First-principles data

cobalt digermanide (P-3m1); SCAN; magnetization M 0.30 Bohr magnetons per atom
K2MnV4O13 (I4mm); PBE+U; largest atomic spin magnetic moment 2.770 μB
Cd2MgZnS4 (P2221); MACE-MPA-0 (machine-learned potential) (remark: without LO-TO splitting); maximum zone-center phonon frequency (no LO-TO splitting) 344 cm⁻¹
alpha-gallium orthoarsenate (P3_121), (11-20) biaxial strain, ε = -3%; DFT-PBE; lattice parameter a 5.035 Å; cell parameter along the c axis 11.31 Å; ρ 4.076 g/cm³; mean nearest-neighbor separation 1.737 Å; shortest As nearest-neighbour distance 1.712 Å; longest As bond length in the first coordination shell 1.718 Å; vs lab value: unstrained GaAsO4 (hexagonal, P3121): density 4.2 g/cm³; unstrained GaAsO4 (α-quartz structure, P3121): a = 4.986, c = 11.375 Å (173 K, diffraction)
Fe3Ni2 (C2/m), (100) biaxial strain, ε = -1.2%; CHGNet 0.3.0 (machine-learned potential) (remark: doubtful: this method may have relaxed the cell to another structure than the given one); strain energy 1.929 meV atom⁻¹; average in-plane stress (σ_xx + σ_yy)/2 (tensile > 0) -1.996 GPa
Cd5Se2Te3 (I-4m2), [110]–[001] shear strain: +1.2%; CHGNet 0.3.0 (machine-learned potential); strain energy 0.050 meV atom⁻¹; shear stress σ_s 0.042 GPa
AlScO3 (P3m1); DFT (LDA); conduction-band effective mass 0.46 m_e
wurtzite GeC (P63mc); DFT (LDA) (remark: doubtful: it includes the strain energy of another functional's geometry); E_f 0.44 eV per atom
HfWV2O8 (Cmmm), spin-polarized, FM; DFT-PBE; E_f -2.52 eV per atom
hcp magnesium metal (P6_3/mmc); PW91; mean atomic volume 22.9 Å³ per atom; vs lab value: volume 23.24 Å³/atom (diffraction)
PdNiAuAg (Cm); SevenNet-l3i5 (machine-learned potential); mean atomic volume 15.7 Å³ per atom
TaVN2 (P-6), +2% biaxial strain in the (0001) plane, other dimensions held; vdW-DF-cx; electronic density of states near the Fermi level (within about 0.4 eV) 0.244 states/eV per atom
TiIrSi2 (Pmmm); DFT-PBEsol (remark: without LO-TO splitting); maximum zone-center phonon frequency (no LO-TO splitting) 404 cm⁻¹
HgCdSe2 (P3m1); DFT-PBE; E_f -0.43 eV per atom
W3TiSi5 (Cm); DFT-PBEsol; mean atomic volume 14.1 Å³ per atom
SnPbZr2O6 (Pmm2); DFT (LDA); hole effective mass m_h* harmonically averaged over directions 0.526 m_e
MoCu (R-3m); DFT-PBE; electronic density of states near the Fermi level (within about 0.2 eV) 0.714 states/eV per atom; mean magnitude of the group velocity on the Fermi surface 5.970 10⁵ m/s
Ca2FeO3Cl, sheet, isotropic in-plane strain of +2%; DFT-PBEsol; magnetization M 0.63 Bohr magnetons per atom
Nb3Ga (Pm-3m); DFT-PBEsol; ρ 8.656 g/cm³; mean nearest-neighbor separation 2.870 Å; lattice parameter a 4.058 Å; mean distance between the gallium site and the 12 closest atoms 2.870 Å
InLiO (P-42m); DFT-PBEsol; electronic density of states near the Fermi level (within about 0.4 eV) 0.270 states/eV per atom
Ba2Si3 (Imm2); DFT-PBE (remark: without LO-TO splitting); maximum zone-center phonon frequency (no LO-TO splitting) 418 cm⁻¹
RhNi2Fe3 (P3m1); PET-OMat-S (machine-learned potential); incompressibility 179 GPa
Y2AsPO8 (I-4m2); SevenNet-l3i5 (machine-learned potential); E_f -2.69 eV per atom
TaSSe (P-6m2); DFT (LDA); electronic density of states near the Fermi level (within about 0.2 eV) 0.797 states/eV per atom